We ran optB88-vdW on LaScTa2O8 (C2) (-2% biaxial strain in the (100) plane) and found that its calculated Eg is 3.7 eV.
We ran DSH on PS2 (C2) and found that its calculated Eg is 3.0 eV.
When In4Bi3N (P-43m) is calculated with DFT (LDA), the calculated Eg is 0.0 eV.
We ran hybrid DFT (HSE06) on Ca4NPSe (Cmcm) and found that its calculated Eg is 1.7 eV.
When GaAl3N3As (P3m1) is calculated with SCAN, the calculated Eg is 0.0 eV.
When O1-NiO2 is calculated with rSCAN, the calculated Eg is 1.3 eV.
When NaGaPbO4 (I-4) (fixed NaGaGeO4 cell) is calculated with DD-r2SCANH, the calculated Eg is 4.0 eV.
When MnPd2PtO6 (Cmmm) is calculated with vdW-DF2, the calculated Eg is 0.0 eV.
When CaCd2Sb2 (P-3m1) (at 2 GPa) is calculated with M06-HF, the calculated Eg is 5.3 eV.
We ran hybrid DFT (HSE06) on Ga2Al4P3N3 (P3m1) and found that its calculated Eg is 0.3 eV.
We ran TASK on Ag2CaPbBr6 (R3) and found that its calculated Eg is 4.0 eV.
Measurements on SiC (4-layer polytype, P63mc) at ambient pressure find a band gap of 3.27 eV (optical). When 4H-SiC (at p = 15 GPa) is calculated with GFN1-xTB (tight binding), the calculated Eg is 2.4 eV.
Experiment gives CuAl (body-centered orthorhombic) a band gap of 0 eV (metallic, no gap). We ran MS-B86bl on CuAl (P2/m) and found that its calculated Eg is 0.0 eV.
We ran B1WC on HfNH (F-43m) and found that its calculated Eg is 3.0 eV.
When Pt2AgGa (P4/mmm) is calculated with hybrid DFT (HSE06), the calculated Eg is 0.0 eV.
Experiment gives TaAl3 (I4/mmm) a band gap of 0 eV (metallic, no gap). We ran hybrid DFT (HSE06) on L12 TaAl3 and found that its calculated Eg is 0.0 eV.